Computed values

| formula | space group | functional | ΔE_f [eV per atom] | experiment |
|---|---|---|---|---|
| Er6MnBi2 | P-62m | r2SCAN | -0.5 | - |
| RbInTe | Pnma | r2SCAN | -0.8 | - |
| BaSrYWO6 | P-1 | r2SCAN | -3.1 | - |
| Os3 Re1 Sc2 | P6_3/mmc, #194 | r2SCAN | -0.4 | - |
| Cu4 Ge4 Sr3 | Immm, #71 | r2SCAN | -0.3 | - |
| Cs2CuTaSe4 | Fddd | r2SCAN+rVV10 | -1.2 | - |
| N2 O1 Si2 | Cmc2_1, #36 | r2SCAN | -1.8 | formation enthalpy -888 kJ/mol (powder, 298.15 K, Knudsen-cell mass spectrometry) |
| O13 Sb6 | Imm2, #44 | r2SCAN+rVV10 | -1.5 | O13 Sb6 (Fd-3m): formation enthalpy -1.5311 eV/atom (298 K) |
| Hg1 Se4 Sn1 Tl2 | I-42m, #121 | r2SCAN | -0.4 | - |
| RbZnBi | P63/mmc | MS2 | -0.2 | - |
| Ti3GeC2 | P63/mmc | r2SCAN | -1.0 | - |
| C1 N4 Si2 | Aea2, #41 | r2SCAN | -0.8 | - |
| wurtzite CdTe | P6_3mc, #186 | r2SCAN | -0.6 | CdTe (zincblende, F-43m): formation enthalpy -22.1 kcal/mol |
| Mn2Ti3O8 | P4332 | HSE06 | -2.8 | - |
| Ba3 Mg1 O9 Ta2 | P-3m1, #164 | r2SCAN | -3.3 | - |
| Ag1 Cs2 F6 Tl1 | Fm-3m, #225 | r2SCAN+rVV10 | -2.4 | - |
| Ag1 Ga2 Li1 Se4 | I-4, #82 | r2SCAN+rVV10 | -0.8 | - |
| O1 Sr2 Te1 | P4/nmm, #129 | HSEsol | -2.4 | - |
| Sr2InTaO6 | P21/c | r2SCAN+rVV10 | -3.0 | - |
| CuCrZrSe4 | P4122 | r2SCAN | -1.0 | - |
| Li2CaSiSe4 | I-42m | r2SCAN | -1.3 | - |
| O7 Sc3 W1 | C222_1, #20 | r2SCAN+U | -3.3 | - |
| TmNiGa | Pnma | r2SCAN | -0.7 | - |
| Co2 In1 Y1 | Pmma, #51 | r2SCAN | -0.3 | - |